- HfSnSi2O8 in I-4m2, tetragonal, In at the Si position (In_Si) (site 1 of 2), x_In = 25%: DFT-HSE06 calculated largest gap near EF 3.679 eV, calculated energy of the lowest unoccupied state relative to the highest occupied state 0.000 eV, total spin magnetic moment of the cell 1 μ_B, maximum spin magnetic moment on a single atom 0.119 μ_B
- H3OCl, 2D slab: DFT-PBE (remark: doubtful) lattice constant b 6.254 Å, distance between the outermost atomic planes 2.631 Å
- Co2Pd in Immm, orthorhombic, neutral Co antisite on the Pd site (Co_Pd), Co-rich environment, 27 atoms per supercell: DFT-PBEsol E_form 0.2 eV
- Ga2PAs in F-43m, cubic, neutral P antisite on the Ga site (P_Ga) (next to 4 P), supercell size: 32 atoms: DFT-PBEsol mean outward displacement of first-shell atoms from the defect site 0.020 Å, max. displacement of host atoms 0.042 Å
- Tl in Im-3m, (111) surface, 12.6 Å film: DFT-PBE calculated energy gap 0.0 eV; vs lab value: bulk Tl (hexagonal): band gap = 0 eV (metallic, no gap)
- Cd3S2Te in I-4m2, tetragonal: DFT-r2SCAN mean atomic volume 28 Å3/atom
- BeZrB in P-6m2, (11-20) surface, 8.5 Å film: DFT-PBEsol near-Fermi-level density of states (DOS, window half-width ≈ 0.2 eV) 0.488 states/eV per atom
- NbAs2 in I4/mmm, tetragonal, (110) facet, slab thickness = 4.8 Å: DFT-r2SCAN calculated energy gap 0.0 eV; vs lab value: bulk NbAs2 (C2/m): band gap = 0 eV (a metal, no gap)
- NbV3O10 in Pm: LAK (remark: doubtful) harmonic average of the effective mass of holes over crystal directions 4.647 m_e
- CrBr3 in R-3, sheet, 1 layer: LAK conduction band minimum below the vacuum level 4.7 eV
- In2SeS in R3m, rhombohedral, 2D slab, 4-layer-thick film: HSE06@PBE (remark: doubtful) conduction band minimum below the vacuum level 4.3 eV
- WN in P63mc, hexagonal, (10-10) facet, slab thickness = 10.1 Å: DFT-r2SCAN calculated energy gap 0.0 eV